hcp Tc (#194); PBEsol; average volume per atom: 14.0 A^3/atom [measured: volume 14.30 Å³/atom (diffraction)]
rock-salt ClNa (#225), biaxially strained by +1.5% in the (001) plane; r2SCAN; softest optical mode frequency at q = 0 (negative if unstable): 160.7 cm-1
villiaumite (FNa), under 1.5 GPa pressure; PBEsol; Hill shear modulus: 34.22 GPa; polycrystalline Young's modulus (Hill): 85.43 GPa; elastic constant C11: 121.3 GPa; elastic constant C12: 24.17 GPa; elastic constant C44: 26.98 GPa [measured: FNa (Fm-3m) at ambient pressure: shear modulus 30.7 GPa, Young's modulus 77 GPa (polycrystal, 298 K), C12 24.2 GPa (single crystal), C44 28 GPa (single crystal, 298 K, adiabatic); FNa (NaCl type, Fm-3m) at ambient pressure: C11 97 GPa (single crystal, 300 K)]
zinc-blende AsGa, under 1 GPa pressure; LDA; theoretical minimum vertical band gap: 0.240 eV [measured: AsGa (cubic, F-43m) at ambient pressure: band gap 1.42 eV (direct)]
In2GaAlSb4 (P-42m); PET-OMAD-S (machine-learned potential); elastic constant C44: 30.33 GPa; Poisson's ratio (Voigt–Reuss–Hill average): 0.275; empirically estimated Vickers hardness: 3.506 GPa; longitudinal sound speed in the polycrystalline material: 3.743 km s⁻¹; aggregate shear-wave velocity VS: 2.085 km s⁻¹; Debye characteristic temperature from elastic data: 218.6 K
BaTiF6 (R-3m), on the lattice of BaGeF6; r2SCAN; elastic constant C33: 153.1 GPa; elastic constant C44: 20.10 GPa; Poisson's ratio (Voigt–Reuss–Hill average): 0.310; longitudinal sound speed in the polycrystalline material: 5.090 km s⁻¹; aggregate shear-wave velocity VS: 2.669 km s⁻¹; Debye characteristic temperature from elastic data: 370.8 K
hcp K; PBEsol (remark: doubtful); average volume per atom: 71.0 A^3/atom [measured: K (Im-3m): volume 72.23 Å³/atom (78 K, diffraction)]
zinc-blende BeTe, biaxially strained by +3.6% in the (110) plane; PBEsol; volumetric mass density: 4.864 g/cc; average nearest-neighbour interatomic distance: 2.452 angstrom; smallest first-neighbour distance of tellurium: 2.452 angstrom; longest Te–X distance (X = first-shell neighbor): 2.499 angstrom; relative change in the (110) interplanar spacing: -1.524 % [measured: unstrained BeTe (zincblende, F-43m): density 5.09 g/cm³ (calculated density)]